DFT results

SevenNet-l3i5 (machine-learned potential) run on Mg3O2S (P-3m1) finished: volume = 12.5 Å³ per atom
r²SCAN run on LaGe2 (P6/mmm) finished: formation energy = -0.71 eV per atom
MACE-MPA-0 (machine-learned potential) run on Ga3Al3P2As4 (Pmn21), 2 + 2 superlattice finished: shear modulus (Hill average) = 38.15 GPa, Young's modulus (Hill average) = 98.61 GPa
SevenNet-l3i5 (machine-learned potential) run on TiHfN (Cmmm), 1 + 1 superlattice finished: volume = 14.0 Å³ per atom
r²SCAN run on TaSSe, sheet, two layers, parallel, Se over S (remark: doubtful) finished: work function = 5.87 eV
PET-MAD-S 1.6 (machine-learned potential) run on GaBIn2P4 (P-4m2), 2 + 2 superlattice finished: formation energy = -0.17 eV per atom
r²SCAN run on Cu finished: calculated band gap = 0.00 eV; vs expt.: band gap = 0 eV (a metal, no gap)
PBEsol run on Ta2CuLiO6 (R-3), 2 + 2 superlattice finished: electron effective mass = 0.61 electron masses
PET-OMat-S+D3(BJ) (machine-learned potential) run on Bi2Se3, sheet finished: formation energy = -0.33 eV per atom
rev-vdW-DF2 run on alpha-SnSe (Pnma) finished: density = 6.001 g/cm³, mean distance to the nearest neighbour = 2.777 Å, lattice constant a = 11.71 Å, lattice constant b = 4.208 Å, lattice constant c = 4.439 Å, mean distance from Se to its 3 nearest neighbours = 2.814 Å; vs expt.: density = 6.18 g/cm³ (theoretical (fully dense) density), a = 11.502, b = 4.153, c = 4.443 Å (alpha-SnSe, GeS type, orthorhombic Pnma, Pnma setting, powder x-ray diffraction, on the paper's own axes)
HSE06 run on Tl2TeCl6 (Fm-3m) finished: calculated band gap = 3.09 eV
PET-OMat-S (machine-learned potential) run on Hf4CN3 (C2/m) finished: formation energy = -1.65 eV per atom
LDA run on WS2, sheet, two layers, parallel, S over W (remark: doubtful) finished: electron affinity = 4.21 eV
PET-MAD-S 1.6+D3(BJ) (machine-learned potential) run on HfS2, sheet, two layers, parallel, S over Hf finished: binding energy of the two layers = 0.304 J/m²
PBEsol run on MgSiS3 (Cc) (remark: doubtful) finished: electron effective mass = 0.55 electron masses
r²SCAN run on SnS2, sheet, two layers, turned 180°, S over Sn finished: ionization energy = 7.04 eV
LDA run on ordered In0.5Ga0.5S, sheet, two layers, parallel, S over Ga (remark: doubtful) finished: electron affinity = 4.57 eV
Tersoff (force field) run on ordered Si0.5Ge0.5 (I-4m2), 3 + 3 superlattice finished: volume = 21.3 Å³ per atom
PBE+D3(BJ) run on LiNaTeSe (P3m1), 2 + 2 superlattice (remark: doubtful: it includes the strain energy of another functional's geometry) finished: formation energy = -0.73 eV per atom
r²SCAN run on NiPdTe4 (P2/m) finished: density of states within about 0.4 eV of the Fermi level = 0.474 states/eV per atom
PBEsol+D3(BJ) run on wurtzite MgO (P63mc) finished: hole mass (harmonic mean over directions) = 0.990 m_e
PBE run on PtVNi (P4/nmm), 1 + 1 superlattice finished: density of states within about 0.4 eV of the Fermi level = 1.089 states/eV per atom, spin polarisation near the Fermi level = 28.58 %, largest spin moment on one atom = 0.493 μB
PBE run on Al4Ni3Mn (P4/mmm) (remark: doubtful: it includes the strain energy of another functional's geometry) finished: formation energy = -0.55 eV per atom
PBEsol run on PbZrBa2O6 (P4/mmm), 1 + 1 superlattice (remark: doubtful: the gap is so narrow that the bands may be inverted) finished: hole mass (harmonic mean over directions) = 1.401 m_e
PBEsol run on PdNiCo2GeSi3 (Pm), 1 + 1 superlattice finished: formation energy = -0.55 eV per atom
LDA run on CrPI, sheet, two layers, parallel, P over Cr (remark: doubtful) finished: work function = 4.32 eV
PBE run on Pt finished: volume = 15.6 Å³ per atom; vs expt.: volume = 15.09 Å³/atom (diffraction)
optB88-vdW run on Mo2TeSSe2 (R3m), 2 + 2 superlattice finished: volume = 22.1 Å³ per atom
HSEsol run on MoSTe, sheet, two layers, turned 180°, S over Te finished: calculated smallest direct gap = 0.808 eV
PBEsol run on BiLaCa (I4/mmm), 1 + 1 superlattice finished: density of states within about 0.4 eV of the Fermi level = 0.796 states/eV per atom
r²SCAN run on VTiSiGe (Pmmn), 1 + 1 superlattice finished: volume = 14.4 Å³ per atom
MACE-MPA-0 (machine-learned potential) run on RhCu (R-3m), 1 + 1 superlattice finished: volume = 13.3 Å³ per atom